Q: What does DD-r2SCANH give for CaLa2TiO6 (space group R-3) (on the lattice of CaLa2ZrO6)?
A: The calculated band gap is 5.31 eV.

Task: estimate the HSE06 result for chalcopyrite AISe (space group No. 122) (under biaxial strain of -0.5% in the (110) plane).
Answer: volume 28.1 Å³ per atom
In the lab, unstrained AgInSe2 (I-42d) shows a volume of 27.27 Å³/atom (diffraction).

Q: What does r2SCAN+D3(BJ) give for tetragonal tetraiodomethane (CI4) (space group No. 121)?
A: The electron effective mass is 0.74 electron masses.

Q: What does r2SCAN give for Cs2K2Zn4Sb3P (space group Cm) (+2.4% uniaxial strain along [001])?
A: The energy relative to the unstrained cell is 4.128 meV/atom and the uniaxial stress, positive in tension is 1.756 GPa.

Task: estimate the r2SCAN result for hexagonal BaHISe (space group No. 186) (at the lattice parameters of BaHSI).
Answer: shear modulus (Hill average) 4.31 GPa, Young's modulus (Hill average) 12.10 GPa, elastic constant C11 27.57 GPa, elastic constant C12 25.14 GPa and elastic constant C13 16.21 GPa

Task: estimate the r2SCAN result for CsTaAs2O8 (space group C2/m) (+1% biaxial strain in the (010) plane, other dimensions held) (remark: doubtful).
Answer: hole mass (harmonic mean over directions) 4.289 m_e

Q: What does SevenNet-l3i5 (machine-learned potential) give for Y2Ag4In3 (space group P-3m1) (remark: without LO-TO splitting)?
A: The highest zone-center phonon is 136 cm⁻¹.

Task: estimate the MACE-MPA-0 (machine-learned potential) result for orthorhombic Ge2PdPtZr2 (space group No. 26).
Answer: shear modulus (Hill average) 78.01 GPa, Young's modulus (Hill average) 201.7 GPa, Poisson's ratio (Hill average) 0.293, longitudinal speed of sound in a polycrystal 5.152 km/s, transverse speed of sound in a polycrystal 2.788 km/s and elastic Debye temperature 357.8 K

Q: What does HSE06+D3 give for monoclinic Br2HfS2 (space group No. 12) (under biaxial strain of +1.5% in the (001) plane)?
A: The calculated band gap is 2.57 eV.

Task: estimate the PBEsol result for tetragonal silver gallium ditelluride (AgGaTe2) (space group No. 122) (uniaxial strain ∥ [110]: -1%).
Answer: energy relative to the unstrained cell 0.508 meV/atom and uniaxial stress, positive in tension -0.522 GPa

Q: What does r2SCAN give for orthorhombic NbTa6W5 (space group No. 71) ((001)-plane biaxial strain: -1.5%, cell clamped out of plane)?
A: The density of states within about 0.4 eV of the Fermi level is 0.801 states/eV per atom, the energy relative to the unstrained cell is 13.84 meV/atom and the mean in-plane stress, positive in tension is -8.902 GPa.

Task: estimate the PBEsol+DMFT result for tetragonal BiTiZn (space group No. 139).
Answer: largest lasting moment of a d shell in the paramagnet 0.350 μB, largest instantaneous moment of a d shell 1.703 μB and mass enhancement of the quasiparticles 1.323

Task: estimate the PBEsol result for monoclinic I6K2Sn (space group No. 14).
Answer: formation energy -1.05 eV per atom

Q: What does rev-vdW-DF2 give for tetragonal C12H36Br2P4Tc (space group No. 121) (under 3 GPa pressure)?
A: The magnetic moment is 0.02 μB per atom.

Task: estimate the PBEsol+SOC result for rhombohedral EuRbSe2 (space group No. 166).
Answer: magnetic moment 1.50 μB per atom

Q: What does PET-OMAD-S (machine-learned potential) give for orthorhombic AsBiLa2 (space group No. 74)?
A: The bulk modulus is 51 GPa.